Computed values

compound, symmetry, system, method, computed energy band gap [eV], observed
AgI₃O₉Pd, P1̄, single point on the r2SCAN geometry, QSGW, 4.70, -
BaCu₂GeS₄, P3₁21, single point on the r2SCAN geometry, B3LYP, 2.64, band gap 2.47 eV (powder)
Cu2ZnSnSe4, I-42m, on the r2SCAN structure, DFT-HSE06, 0.61, Cu2ZnSnSe4 (I-4): band gap 1.0 eV (direct)
wurtzite-stannite Cu2CdGeS4, Pmn21, -, HSE06+D3, 1.87, "band gap 2.0 eV (wurtz-stannite, 300 K, average or recommended value)"
huebnerite MnO₄W, -, -, r2SCANh, 2.97, -
vacancy-ordered double perovskite Br₆Rb₂Sn, -, geometry from r2SCAN plus rVV10 nonlocal correlation, r2SCAN0, 3.17, -
OsSb2, Pnnm, -, PBE+D3, 0.36, band gap 0.2 eV
Ba5In4Te4S7, Imm2, -, PBE0, 2.73, band gap 2.13 eV (optical absorption edge)
Ag₂I₃O₁₁V, Pbca, geometry from r2SCAN plus rVV10 nonlocal correlation, r2SCANh, 1.72, -
Eu₂Ge₂OS₆Zn, P4̄2₁m, -, DFT-HSE06, 1.96, "band gap 2.35 eV (powder, diffuse reflectance)"
vaesite (NiS₂), -, -, BEEF-vdW, 0.00, band gap 0.3 eV (pyrite)
cubic O₃Y₂, -, single point on the r2SCAN geometry, r2SCAN0, 6.68, band gap 5.5 eV (bixbyite)